Calculated properties

GaSbSe (Cm) (at 1 GPa) was studied in HSE, where its mean electron effective mass equals 0.53 electron masses.

Within HSE06+D3(BJ), tetragonal As1 Ru1 Sr1 (P4/nmm) is found to have a volume of 22.5 Å³ per atom.

Within r²SCAN+rVV10, tetragonal Al4 As3 Sb1 (I-42m) is found to have an onset of strong absorption (10 per μm) of 2.853 eV, a reflectance at 589 nm of 29.98 %, a refractive index at 589 nm of 3.420, an extinction coefficient at 589 nm of 0.034, a refractive index at 193 nm of 1.226 and an extinction coefficient at 193 nm of 2.657.

Within r²SCAN, orthorhombic Pb1 Pt3 Sb2 (Cmcm) is found to have a formation energy of -0.41 eV per atom.

Within r²SCAN, trigonal Cr1 Mo2 N5 W2 (P3m1) (-0.75% uniaxial strain along [0001]) is found to have a mean transverse strain of 0.206 %.

Within GGA-PBEsol, Pt4MgGa5 (Cm) is found to have a density of states within about 0.2 eV of the Fermi level of 0.259 states/eV per atom.

Within SevenNet-l3i5 (machine-learned potential), rhombohedral As3 Ga4 In3 P4 (R3m) is found to have a lowest optical phonon at the zone centre (negative if imaginary) of 32.10 cm⁻¹.

ZnGeAs2 (Ama2) was studied in r²SCAN, where its density equals 5.270 g/cm³, its mean distance to the nearest neighbour equals 2.423 Å, its lattice constant a equals 8.039 Å, its lattice constant b equals 8.011 Å and its lattice constant c equals 11.27 Å. Experiment gives ZnGeAs2 (chalcopyrite, I-42d) a density of 5.32 g/cm³.

orthorhombic Ru3 Si3 W1 Zr2 (Amm2) was studied in TPSS, where its density of states within about 0.2 eV of the Fermi level equals 0.566 states/eV per atom.

Within GGA-PBEsol, tetragonal Cr1 Rh2 (I4/mmm) is found to have a density of states within about 0.2 eV of the Fermi level of 1.014 states/eV per atom, a mean Fermi velocity of 4.346 10⁵ m/s, a shear modulus (Hill average) of 152.0 GPa, a Young's modulus (Hill average) of 387.2 GPa, an elastic constant C11 of 553.4 GPa and an elastic constant C12 of 104.4 GPa.

Within v2-sregTM, monoclinic C2 F2 O4 Xe1 (C2/m) is found to have a mean electron effective mass of 2.35 electron masses.

monoclinic Ag1 La4 O7 (C2/m) was studied in GGA-PBEsol, where its density of states within about 0.4 eV of the Fermi level equals 0.057 states/eV per atom.

Within SCAN, tetragonal Al2 Ni1 Pt1 (P4/mmm) is found to have a density of states within about 0.2 eV of the Fermi level of 0.367 states/eV per atom and a mean Fermi velocity of 7.817 10⁵ m/s.

rhombohedral Co3 Ge2 S2 (R-3m) was studied in HSE, where its largest spin moment on one atom equals 0.461 μB.

Cs4SnO4 (C2/m) was studied in N12 (remark: doubtful), where its hole mass (harmonic mean over directions) equals 3.523 m_e.

rhombohedral Al1 Ga1 In2 P4 (R3m) (+0.8% biaxial strain in the (0001) plane) was studied in LAK, where its computed smallest direct gap equals 1.622 eV.

Within OFR2, rhombohedral Mn1 Pd1 Te1 (R3m) (remark: doubtful: it includes the strain energy of another functional's geometry) is found to have a formation energy of -0.27 eV per atom.

Within r²SCAN, Ba2HfO4 (I4/mmm) (at 15 GPa) is found to have a transverse speed of sound in a polycrystal of 2.841 km/s and an elastic Debye temperature of 384.9 K.

Within GAM, Ba3MoN3 (Cmcm) is found to have a density of states within about 0.4 eV of the Fermi level of 0.467 states/eV per atom.

Hf2TiGeO8 (Cmmm) was studied in evGW0@PBEsol, where its computed smallest direct gap equals 4.010 eV.

Within r²SCAN, SiSe (F-43m) is found to have a density of states within about 0.2 eV of the Fermi level of 0.384 states/eV per atom and a mean Fermi velocity of 5.804 10⁵ m/s.

PbZn2Se2Te (Immm) was studied in LDA, where its density of states within about 0.2 eV of the Fermi level equals 0.221 states/eV per atom.

orthorhombic Fe5 Mn1 Pd1 Pt1 (Amm2) was studied in GGA-PBEsol, where its volume equals 12.6 Å³ per atom.

trigonal Ca1 Ga2 Y1 Zn2 (P-3m1) (+2% biaxial strain in the (0001) plane) was studied in LDA, where its density of states within about 0.2 eV of the Fermi level equals 0.414 states/eV per atom.

orthorhombic La4 Sb1 Si1 Te2 (Imma) was studied in mBEEF, where its computed band gap equals 0.00 eV.

Within r²SCAN, rhombohedral Co3 Sr1 (R-3m) (on the lattice of SrCu3) is found to have a mean distance to the nearest neighbour of 2.529 Å and a mean distance from the Co site to its 6 nearest neighbours of 2.433 Å.

tetragonal Mo1 Pd1 Ta1 Ti1 (P4mm) was studied in r²SCAN, where its lattice constant a equals 3.224 Å, its lattice constant c equals 6.234 Å, its density equals 11.05 g/cm³, its mean distance to the nearest neighbour equals 2.737 Å, its shortest distance from Mo to its first shell of neighbours equals 2.721 Å and its longest distance from Mo to its first shell of neighbours equals 3.224 Å.

Within mBEEF, cubic Pb1 W3 (Pm-3n) is found to have a density of states within about 0.2 eV of the Fermi level of 0.538 states/eV per atom.

cubic Xe (Im-3m) (at 1.5 GPa) was studied in rVV10, where its computed band gap equals 5.88 eV. As measured, Xe (Fm-3m) at ambient pressure has an optical gap of 8.36 eV (n=1 exciton in VUV absorption).

Within GGA-PBEsol, tetragonal Cs1 Fr1 H2 Pt1 (P4/nmm) is found to have a formation energy of -0.27 eV per atom.

tetragonal Al3 Co2 Hf1 Ni2 (P-4m2) was studied in r²SCAN, where its formation energy equals -0.53 eV per atom.

Within TASK, rhombohedral Mg3 O6 W1 (R3) is found to have a mean electron effective mass of 2.72 electron masses.